Calculated properties

Be6SiC4 (P-4m2) / hybrid DFT (HSE06) / calculated band-gap energy: 1.45 eV
Sr3LaScN4 (P21/c) / r²SCAN+rVV10 / calculated band-gap energy: 1.42 eV
CuPd2F6 (P21/c) / DFT (r2SCAN) / calculated band-gap energy: 0.73 eV
CoFeLi4S4 (#8) / DFT (r2SCAN) / calculated band-gap energy: 0.65 eV
BiGaCl6 (Cm) / hybrid DFT (HSE06) / calculated band-gap energy: 4.14 eV
ordered Sn0.75Ge0.25S (#146) / hybrid DFT (HSE06) / calculated band-gap energy: 2.05 eV [expt.: Sn0.75Ge0.25S (Pnma): band gap 1.27 eV (nanostructure, diffuse reflectance)]
Mo2O5 (Pnna) / r²SCAN+U / calculated band-gap energy: 1.00 eV
H2Li2P2Zn3 (#164) / DFT (r2SCAN) / calculated band-gap energy: 0.00 eV
manganese mononitride (MnN) (#194) / hybrid DFT (HSE06) / calculated band-gap energy: 0.00 eV
LiBiSe2 (Fd-3m) / r²SCAN+rVV10 / calculated band-gap energy: 1.85 eV
F5PZn4 (#3) / r²SCAN+rVV10 / calculated band-gap energy: 0.00 eV
AsMgSY (#156) / hybrid DFT (HSE06) / calculated band-gap energy: 1.97 eV
AgCrIn8 (#166) / DFT (r2SCAN) / calculated band-gap energy: 0.00 eV
Sr2SnWO6 (P1) / DFT (r2SCAN) / calculated band-gap energy: 2.53 eV
AuCuO5V (#67) / r²SCAN+U / calculated band-gap energy: 1.15 eV
As4GeHgIn2 (#31) / DFT (r2SCAN) / calculated band-gap energy: 0.00 eV
B3Ba2ClO9Sr3 (#62) / DFT (r2SCAN) / calculated band-gap energy: 4.44 eV
Fe3AlF12 (C2) / r²SCAN+U / calculated band-gap energy: 3.67 eV
FeO2Tl (#4) / hybrid DFT (HSE06) / calculated band-gap energy: 3.07 eV
MgN3Re (#15) / hybrid DFT (HSE06) / calculated band-gap energy: 2.52 eV
indium vanadate (InVO4) (#26), no spin / DFT (r2SCAN) / calculated band-gap energy: 1.63 eV
As4Ba3CuLa (#13) / DFT (r2SCAN) / calculated band-gap energy: 0.23 eV
Tl4TiO4 (P21/c) / DFT (r2SCAN) / calculated band-gap energy: 2.13 eV
InNaSe2 (#166) / an optimally tuned hybrid with spin-orbit coupling / calculated band-gap energy: 2.12 eV
BiO5Y2 (#4) / r²SCAN+rVV10 / calculated band-gap energy: 2.02 eV
Ga16Si (#86), no spin / DFT (r2SCAN) / calculated band-gap energy: 0.00 eV
Ni2O6W (#2) / r²SCAN+U / calculated band-gap energy: 0.07 eV
Sc3Sn (P63/mmc) / DFT (r2SCAN) / calculated band-gap energy: 0.00 eV
Si3O6Br (C2/m) / hybrid DFT (HSE06) / calculated band-gap energy: 2.95 eV
β-InSe (P63/mmc) / hybrid DFT (HSE06) / calculated band-gap energy: 1.20 eV [expt.: band gap 1.27 eV (300 K, optical absorption)]
LiNiN (Pmc21) / DFT (r2SCAN) / calculated band-gap energy: 0.37 eV
lanthanum cuprate (La2CuO4) (#64) / hybrid DFT (HSE06) / calculated band-gap energy: 3.26 eV